First-principles data

AlCa2NbO6 (space group I4/m, no. 87), on the lattice of Sr2AlNbO6 | Hartree-Fock (remark: without LO-TO splitting) | highest zone-center phonon: 884 cm-1
BBeGa (space group F-43m, no. 216) | vdW-DF2 (remark: without LO-TO splitting) | highest zone-center phonon: 389 cm-1
antimony tribromide (SbBr3) (space group P-1, no. 2), at 3 GPa | SevenNet-l3i5+D3(BJ) (machine-learned potential) (remark: without LO-TO splitting) | highest zone-center phonon: 189 cm-1
C2Ge3Pb5 (space group R3m, no. 160), at 4 GPa | MACE-MPA-0 (machine-learned potential) (remark: without LO-TO splitting) | highest zone-center phonon: 420 cm-1
AlCdIr2 (space group P4/mmm, no. 123) | DFT-PBEsol (remark: without LO-TO splitting) | highest zone-center phonon: 348 cm-1
Cr3Si-type PtTi3, +4.5% shear strain between [001] and [110] | EAM (force field) (remark: without LO-TO splitting) | highest zone-center phonon: 419 cm-1
Au2HgSSe3Sn (space group Cm, no. 8) | DFT-PBEsol (remark: without LO-TO splitting) | highest zone-center phonon: 298 cm-1
F6MnV (space group R-3, no. 148) | DFT (r2SCAN) (remark: doubtful: the run may have ended in a false, metastable or unconverged electronic or spin state; without LO-TO splitting) | highest zone-center phonon: 547 cm-1
Ca2Al3Ge (space group P-6m2) | DFT-PBEsol (remark: without LO-TO splitting) | highest zone-center phonon: 407 cm-1
B2CaO6Si (space group R-3, no. 148), +2% biaxial strain in the (11-20) plane | DFT-PBEsol (remark: without LO-TO splitting) | highest zone-center phonon: 1237 cm-1
CuSe2Y (space group R-3m, no. 166) | MACE-MPA-0 (machine-learned potential) (remark: without LO-TO splitting) | highest zone-center phonon: 300 cm-1
AlIn5P6 (space group P3m1, no. 156), on the lattice of In5AlAs6 | DFT (r2SCAN) (remark: without LO-TO splitting) | highest zone-center phonon: 390 cm-1
aluminum niobate (AlNbO4) (space group P2/c, no. 13), +2% biaxial strain in the (100) plane | DFT (r2SCAN) (remark: without LO-TO splitting) | highest zone-center phonon: 837 cm-1
Ni2SnV (space group Fm-3m, no. 225), on the lattice of NbNi2Sn | DFT (r2SCAN) (remark: without LO-TO splitting) | highest zone-center phonon: 188 cm-1
orthorhombic lanthanum tantalate, +1% uniaxial strain along [010] | DFT (r2SCAN) (remark: without LO-TO splitting) | highest zone-center phonon: 829 cm-1 [observed: unstrained LaTaO4 (P21/c): highest zone-centre phonon 832 cm⁻¹ (polycrystal, 97.5% dense, infrared reflectivity fit)]
CaGa3La2 (space group P4/mmm, no. 123), +2.4% uniaxial strain along [001], other dimensions held | DFT-PBEsol (remark: without LO-TO splitting) | highest zone-center phonon: 169 cm-1